Simulation summary

In2Ga5P6Sb (R3m); GGA-PBEsol; volume per atom 22.7 Å3/atom
Ru3Co (Pmm2); LDA; volume per atom 12.4 Å3/atom
KNaZn3O4 (Cm), +0.75% equibiaxial strain in (001); GGA-PBEsol; volume per atom 13.5 Å3/atom
Se (C2/m); r2SCAN+D3(BJ); volume per atom 27.3 Å3/atom [observed: Se (P21/c): volume = 30.28 Å³/atom (diffraction)]
HfZr2S3Te3 (Cm), under 1.5 GPa pressure; rev-vdW-DF2; volume per atom 25.2 Å3/atom
Sn5C4O (Immm), +3% equibiaxial strain in (001); MACE-MPA-0 (machine-learned potential); volume per atom 14.2 Å3/atom
Ba2CuAg3O4 (C2/m), +1.2% equibiaxial strain in (001); GGA-PBEsol; volume per atom 17.7 Å3/atom
Mn3PtPdNi7 (Pmmm); PET-OMat-S (machine-learned potential); volume per atom 12.2 Å3/atom
PbSnO3 (P4/mbm); r²SCAN; volume per atom 13.5 Å3/atom [observed: PbSnO3 (Fd-3m): volume = 15.39 Å³/atom (diffraction)]
CoNiInSb (Pmma), -1.5% equibiaxial strain in (100); LDA (remark: doubtful); volume per atom 16.0 Å3/atom
Pb2SnSiSb4 (I-4); r²SCAN; volume per atom 28.3 Å3/atom
Cd2Sn2STe3 (Pmmm); PET-OMAD-S (machine-learned potential); volume per atom 26.9 Å3/atom